DFT results

Cd2SSe (P-4m2) / HSE06 / calculated E_gap: 1.83 eV
delta-Pd2Al3 / r2SCAN / formation energy per atom: -0.82 eV atom⁻¹
Co5SbO12 (C2/m) / LDA / density of states within about 0.4 eV of the Fermi energy: 0.704 states/eV per atom / spin polarization near the Fermi level: -48.29 % / maximum spin magnetic moment on a single atom: 0.509 Bohr magnetons
MoGeSi (Cm) / LDA / formation energy per atom: -0.39 eV atom⁻¹
lithium iridate (C2/m) / PET-OMat-S (machine-learned potential) (remark: without LO-TO splitting) / highest optical phonon frequency at Γ: 859 1/cm; vs measured: Li2IrO3 (orthorhombic hyperhoneycomb, Fddd): highest zone-centre phonon = 661 cm⁻¹ (single crystal, 300 K, polarized Raman)
pyrite-type zinc diselenide / HSE06 / calculated E_gap: 1.69 eV
BaCaTi2O6 (Fm-3m), (110)-plane biaxial strain: +2% / HSEsol / calculated lowest direct band-gap energy E_dir: 3.104 eV
α-quartz germanium oxide, (0001)-plane biaxial strain: +2% / revPBE / electron band mass: 0.43 mₑ
1T-hafnium diselenide, uniaxial strain ε = +1.6% along [11-20] / PET-MAD-S 1.6+D3(BJ) (machine-learned potential) (remark: without LO-TO splitting) / highest optical phonon frequency at Γ: 224 1/cm
PtSiCSn (P3m1) / r2SCAN / atomic volume: 16.4 Å3/atom
BaCdOS (R3m), in the unit cell of BaSrOS / PBE (remark: without LO-TO splitting) / highest optical phonon frequency at Γ: 270 1/cm
Al2GaP2As (P3m1), (10-10)-plane biaxial strain: +1.5% / LDA / calculated lowest direct band-gap energy E_dir: 1.236 eV
Al3PAs2 (Imm2), +2% uniaxial strain along [010] / PBEsol / static ε_r: 11.3
TaNb2P3 (P-6m2) / PET-OMat-S (machine-learned potential) (remark: without LO-TO splitting) / highest optical phonon frequency at Γ: 394 1/cm
BeCo2O3 (Imm2), (001)-plane biaxial strain: -3% / PBE / net spin moment: 0.00 μ_B/atom
SnGe2Si2 (Cm), +1.5% biaxial strain in the (001) plane / HSE06@PBE / calculated E_gap: 0.77 eV